When NaLi2AlF6 (P42/n) is calculated with PBE0, the net magnetic moment is 0.00 μB/atom.
When CsClO4 (F-43m) is measured, the volume is 21.01 Å³/atom (diffraction). When caesium perchlorate (CsClO4) (Pnma) is calculated with DFT-r2SCAN, the volume is 19.4 Å³/atom.
When Rb2PtO2 (Immm) is calculated with DFT-PBE, the volume is 19.0 Å³/atom.
We ran PBEsol+DMFT at 600 K on TcNiLa2O6 (P21/c) (double counting: following, kelvin: 600) and found that its magnetic ions' share of the states at the poorer edge of that gap is 62 %.